GFN1-xTB (tight binding) gives SnGe (P63mc) (+1.2% biaxial strain in the (11-20) plane) a volume of 29 Å³/atom.
MACE-MPA-0+D3(BJ) (machine-learned potential) predicts that GaInS2 (P3m1) has a volume of 24 Å³/atom.
rigid-ion Morse (force field) gives GeSi3O8 (C2) (at 4 GPa) a volume of 12 Å³/atom.
PET-OMat-S (machine-learned potential) predicts that rhombohedral germanium(II) telluride (+2% biaxial strain in the (0001) plane) has a volume of 29 Å³/atom. As measured, unstrained GeTe (Fm-3m) has a volume of 27.16 Å³/atom (diffraction).
WC predicts that AlLuP2 (P3m1) has a volume of 24 Å³/atom.
PBE predicts that antiperovskite GaMn3C has a volume of 11 Å³/atom. Experimentally, it has a volume of 11.83 Å³/atom (diffraction).
SevenNet-l3i5 (machine-learned potential) predicts that PdNi7Ge7Si (Pm) (+0.8% biaxial strain in the (001) plane) has a volume of 14 Å³/atom.
LDA gives Al2NP (P3m1) (-1% biaxial strain in the (0001) plane) a volume of 14 Å³/atom.